First-principles data

bismuth telluride iodide (P3m1), ultrathin sheet, 3 layers thick / revPBE+D3(BJ) (remark: doubtful) / valence band maximum below the vacuum level: 4.50 eV
Mo3Te2Se4, sheet / PBEsol (remark: doubtful: the cell and its end members may not have kept one structure) / mixing energy relative to isostructural MoTe2 and MoSe2 sheets: 7.003 meV per atom
Si5C4Ge (Cm), neutral Si vacancy (site 3 of 5), 30-atom cell / r2SCAN / N(E) within ~0.4 eV of EF: 0.200 states/eV per atom
TiZr2C3 (Immm), (001) surface, t_film = 19.5 Å / PBEsol / work function Φ: 3.19 eV
rock-salt caesium bromide, (001) surface, t_film = 10.8 Å / HSE06 / valence band maximum below the vacuum level: 6.41 eV; vs experiment: CsBr (Pm-3m): ionisation energy = 7.29 eV (photoelectric threshold)
Sn3Cu2Au (C2/m) / SevenNet-l3i5 (machine-learned potential) / formation energy per atom: -0.07 eV atom⁻¹
Ti2Tl2AsPSe10 (Cm) / PBE / average distance between P and its 4 nearest neighbours: 2.230 angstrom / average distance between As and its 4 nearest neighbours: 2.360 angstrom
C15 Laves phase Pd2Ba (Fd-3m), V(Ba)[0] center, 24-atom simulation cell, Ba-rich chemical potentials / r2SCAN / defect formation enthalpy ΔHf: 1.70 eV
beta-manganese(IV) oxide (P42/mnm) / PBEsol / lattice constant a: 4.371 angstrom / c-axis lattice parameter: 2.829 angstrom; vs experiment: a = 4.38, c = 2.856 Å (rutile type (C4))
TiSi3O8 (Cmmm) / PBE / theoretical widest band gap in the vicinity of the Fermi level: 1.826 eV / theoretical HOMO-LUMO energy gap ΔEHL: 1.826 eV
Cu2NbTi (P2/m) / SevenNet-l3i5 (machine-learned potential) (remark: without LO-TO splitting) / highest-frequency Γ mode without LO–TO splitting: 237 cm^-1
niobium monophosphide (P-6m2), (11-20) surface, t_film = 4.9 Å / MS2 / N(E) within ~0.2 eV of EF: 0.996 states/eV per atom
AlBN2 (P3m1) / PBEsol / average volume per atom: 8.2 Å³ per atom
zinc-blende GaN (F-43m) / SevenNet-l3i5 (machine-learned potential) / formation energy per atom: -0.51 eV atom⁻¹; vs experiment: GaN (P63mc): formation enthalpy = -100 kJ/mol
Ge3C (P63mc), (11-20) surface, t_film = 7.3 Å / PBE / theoretical energy band gap: 0.18 eV
cubic strontium difluoride (Fm-3m), (111) surface, t_film = 16.6 Å / PBEsol / electron affinity χ: 1.25 eV